DFT results

optB86b-vdW run on RhBa3O6 (C2/m, monoclinic) (remark: not the ground state) finished: density of electronic states g(E) within roughly 0.2 eV on either side of the Fermi level = 0.360 states/eV per atom, DOS spin polarization near E_F = 37.54 %, highest spin magnetic moment among all atomic sites = 1.416 μB
r2SCAN+SOC run on Al3CuRu2 (Cmmm, orthorhombic), at 5 GPa finished: density of electronic states g(E) within roughly 0.2 eV on either side of the Fermi level = 0.288 states/eV per atom
HSE12 run on TaSi4C3Ge2 (Cm) finished: density of electronic states g(E) within roughly 0.2 eV on either side of the Fermi level = 0.209 states/eV per atom
LDA run on Cu3W (P63/mmc, hexagonal), on the lattice of WIr3 finished: density of electronic states g(E) within roughly 0.2 eV on either side of the Fermi level = 0.832 states/eV per atom
HSEsol+SOC run on Pt2Mo (Immm, orthorhombic), -2% uniaxial strain along [010] finished: density of electronic states g(E) within roughly 0.2 eV on either side of the Fermi level = 0.464 states/eV per atom, mean Fermi velocity ⟨v_F⟩ = 6.225 10⁵ m/s, strain-induced change in total energy = 6.049 meV/atom, uniaxial stress (tension positive) = -6.370 GPa
r2SCAN+SOC run on NbTa2CN2 (Pm, monoclinic), +4.5% shear strain between [100] and [010] finished: density of electronic states g(E) within roughly 0.2 eV on either side of the Fermi level = 0.218 states/eV per atom, strain-induced change in total energy = 10.99 meV/atom, shear stress τ = 6.661 GPa
PBEsol run on ErTeF (P4/nmm) finished: density of electronic states g(E) within roughly 0.2 eV on either side of the Fermi level = 2.678 states/eV per atom, DOS spin polarization near E_F = -82.29 %, highest spin magnetic moment among all atomic sites = 2.526 μB
WC run on AlCuCoHf (Pmm2, orthorhombic) finished: density of electronic states g(E) within roughly 0.2 eV on either side of the Fermi level = 0.686 states/eV per atom, mean Fermi velocity ⟨v_F⟩ = 3.557 10⁵ m/s
PBEsol run on Pt2Rh (Immm, orthorhombic) finished: density of electronic states g(E) within roughly 0.2 eV on either side of the Fermi level = 1.865 states/eV per atom, mean Fermi velocity ⟨v_F⟩ = 3.660 10⁵ m/s
MS1 run on Cd4SnSe5 (I4/mmm), +2% uniaxial strain along [110], other dimensions held finished: density of electronic states g(E) within roughly 0.2 eV on either side of the Fermi level = 0.151 states/eV per atom
PBEsol run on NiSi (C2/m, monoclinic) finished: density of electronic states g(E) within roughly 0.2 eV on either side of the Fermi level = 0.401 states/eV per atom, mean Fermi velocity ⟨v_F⟩ = 7.679 10⁵ m/s, ħω_p (directional average) = 7.343 eV, bulk resistivity × MFP, directional mean = 7.416 10⁻¹⁶ Ω m² [measured: NiSi (Pnma): plasma energy = 3.8 eV (Drude fit to optical constants)]
r²SCAN run on PtGdInGe2 (I-4m2, tetragonal) finished: density of electronic states g(E) within roughly 0.2 eV on either side of the Fermi level = 0.500 states/eV per atom, DOS spin polarization near E_F = -3.71 %, elastic constant C11 = 152.7 GPa, elastic constant C12 = 74.33 GPa, elastic constant C13 = 79.76 GPa, elastic constant C33 = 115.5 GPa
r²SCAN run on GaV3O6 (R3, rhombohedral) finished: density of electronic states g(E) within roughly 0.2 eV on either side of the Fermi level = 0.341 states/eV per atom, DOS spin polarization near E_F = 100 %, highest spin magnetic moment among all atomic sites = 1.667 μB
PBEsol run on InCdBa2 (Fm-3m, cubic), on the lattice of Ba2ZnIn finished: density of electronic states g(E) within roughly 0.2 eV on either side of the Fermi level = 0.693 states/eV per atom, mean Fermi velocity ⟨v_F⟩ = 5.179 10⁵ m/s
PBEsol run on PbZrHf (P4/nmm, tetragonal) finished: density of electronic states g(E) within roughly 0.2 eV on either side of the Fermi level = 0.700 states/eV per atom
HSE06 run on Ag2Ni3In (R-3m), on the lattice of Mg2Ni3In finished: density of electronic states g(E) within roughly 0.2 eV on either side of the Fermi level = 0.432 states/eV per atom
PBEsol run on B20 AlPt, +0.8% biaxial strain in the (111) plane finished: density of electronic states g(E) within roughly 0.2 eV on either side of the Fermi level = 0.206 states/eV per atom, strain-induced change in total energy = 1.780 meV/atom, mean in-plane stress (negative in compression) = 2.406 GPa
HSEsol+SOC run on TiNb3B4 (Pmm2) finished: density of electronic states g(E) within roughly 0.2 eV on either side of the Fermi level = 0.227 states/eV per atom
LDA run on HgGeS (P3m1, trigonal) (remark: doubtful: it relaxed to a cell whose proportions differ from the given one's by over 8%) finished: density of electronic states g(E) within roughly 0.2 eV on either side of the Fermi level = 0.145 states/eV per atom, elastic constant C11 = 65.75 GPa, elastic constant C12 = 23.07 GPa, elastic constant C13 = 26.20 GPa, elastic constant C33 = 15.89 GPa, elastic constant C44 = -0.80 GPa
mBEEF run on InTi3B (Pm-3m, cubic) finished: density of electronic states g(E) within roughly 0.2 eV on either side of the Fermi level = 0.670 states/eV per atom
WC run on CsCl-type RuSi finished: density of electronic states g(E) within roughly 0.2 eV on either side of the Fermi level = 0.113 states/eV per atom
HISS+SOC run on Al3GaN3As (P3m1, trigonal) finished: density of electronic states g(E) within roughly 0.2 eV on either side of the Fermi level = 0.093 states/eV per atom
r²SCAN run on ZnFe2MnN (P4/mmm, tetragonal), +2% biaxial strain in the (110) plane, other dimensions held finished: density of electronic states g(E) within roughly 0.2 eV on either side of the Fermi level = 0.450 states/eV per atom, DOS spin polarization near E_F = -66.99 %, highest spin magnetic moment among all atomic sites = 3.312 μB, strain-induced change in total energy = 10.54 meV/atom, mean in-plane stress (negative in compression) = 6.966 GPa
PBEsol run on GeSn4C (Cm, monoclinic), at 3 GPa finished: density of electronic states g(E) within roughly 0.2 eV on either side of the Fermi level = 0.137 states/eV per atom